First-principles data

Crystal, Symmetry, Method, Result, experiment
monoclinic SnRhBa, C2/m, DFT (r2SCAN), interband ε2 (0.5 eV) 50; interband ε2 (0.75 eV) 22; interband ε2 (1 eV) 20; interband ε2 (1.25 eV) 19; interband ε2 (1.5 eV) 16; interband ε2 (2 eV) 15, -
tetragonal Sn4CuIr3La2, P-4m2, DFT (r2SCAN), unscreened plasma energy of free electrons 3.81 eV; least unscreened plasma energy over polarisations 2.04 eV; lowest plasmon 14.21 eV; plasmonic quality −ε1/ε2 at 633 nm 0.18; sunlight absorbed by an opaque piece 43 %; daylight through a 10 nm film 36 %, -
orthorhombic TaUCsO6, Imma, DFT (r2SCAN), distance to the next valence band 0.01 eV, -
Sr5La3Mn4W4O24, P1, r2SCAN+U shifted to the HSE06 gap, refractive index at 589 nm (at 20° from b) 2.16; refractive index at 589 nm (at 20° from a) 2.27; refractive index at 589 nm (nearly perpendicular to the ab plane) 2.34, -
rhombohedral CeRbSe2, R-3m, r2SCAN+rVV10, "electrons per atom (filled shells, Rb 4p) 6.0; band centre from the valence band top (filled shells, Rb 4p) -11.63 eV; electrons per atom (filled shells, Ce 5d) 1.7; electrons per atom (filled shells, Ce 4f) 1.2; band centre from the valence band top (filled shells, Ce 4f) -0.24 eV; electrons per atom (filled shells, Se 4p) 4.8", -
CoW3(PO4)6, R3, r2SCAN+U, mean electron effective mass 3.40 m_e, -
monoclinic Ni5Co2, C2/c, DFT (r2SCAN), mean Bader basin volume (Co) 10.3 Å³; mean Bader basin volume (Ni) 10.7 Å³, -
Sr2CeThN4, P2/m, DFT (r2SCAN), formation energy -1.46 eV/atom, -
monoclinic Ta4CSe5, C2/m, DFT (r2SCAN), elastic constant (C11) 96.7 GPa; elastic constant (C12) 18.6 GPa; elastic constant (C13) 23.0 GPa; elastic constant (C22) 213 GPa; elastic constant (C23) 55.8 GPa; elastic constant (C33) 170 GPa, -
orthorhombic Zn4IrNiLa2, Amm2, DFT (r2SCAN), nearest neighbours (Ni–Zn) 2.54 Å; nearest neighbours (Ir–Zn) 2.62 Å; nearest neighbours (La–Ni) 2.67 Å; nearest neighbours (La–Ir) 2.73 Å, -
monoclinic Ca2Si5N8, Cc, DFT (r2SCAN), electron density of states mass 0.58 m_e; effective density of conduction states at 300 K 1.1e+19 per cm³; distance to the next conduction band 0.60 eV; hole mass 3.6 m_e; hole density of states mass 5.9 m_e; effective density of valence states at 300 K 3.6e+20 per cm³, -
orthorhombic NiP3O9, Pbcm, r2SCAN+U, mean Bader charge (Ni) 1.64 e; mean Bader charge (P) 3.89 e; mean Bader charge (O) -1.48 e, -
monoclinic Ga3Na5F14, P2_1/c, DFT (r2SCAN), volume 12.2 Å³/atom, "volume = 12.42 Å³/atom (293 K, diffraction)"
orthorhombic GaBa3As3, Pnma, r2SCAN+rVV10, distance to the next valence band 0.00 eV, -
MnAlIrO6, P-31c, r2SCAN+U, states at the Fermi level per eV per atom of its element (Mn 3d) 0.39; states at the Fermi level per eV per atom of its element (Al 3p) 0.006; states at the Fermi level per eV per atom of its element (Ir 5d) 0.65; states at the Fermi level per eV per atom of its element (O 2p) 0.19, -
NiAl12, Im-3, DFT (r2SCAN), interband ε2 (0.5 eV) 188; interband ε2 (0.75 eV) 116; interband ε2 (1 eV) 95; interband ε2 (1.25 eV) 87; interband ε2 (1.5 eV) 66; interband ε2 (2 eV) 31, -
monoclinic RhZnAc2O6, P2_1/c, DFT (r2SCAN), distance to the next valence band of its spin 0.00 eV, -
Y4Ni3Pd, Pm, DFT (r2SCAN), absorption of a small sphere in water (400 to 700 nm) 18 μm²/μm³; absorption of a small sphere in water (700 to 1350 nm) 5.3 μm²/μm³, -
trigonal RhCaSbO6, P-31c, hybrid DFT (HSE06), calculated band gap 0.97 eV, -
SrIrCuAl5, Imm2, DFT (r2SCAN), formation energy -0.55 eV/atom, -
orthorhombic Bi2ZnBa2, Ibam, r2SCAN+rVV10, volume 37.2 Å³/atom, "volume = 36.96 Å³/atom (200 K, diffraction)"
Y6IrBi2, P-62m, r2SCAN+rVV10, net magnetic moment 0.37 μB/atom, -
monoclinic MnCuNa2F8, C2/m, r2SCAN+U, energy above hull 35 meV/atom; density 3.46 g/cm³, -
tetragonal ZnCuTi2, P4/mmm, DFT (r2SCAN), colour CIELAB (L*) 77; colour CIELAB (a*) 2; colour CIELAB (b*) 2; colour CIELAB (C*) 3, -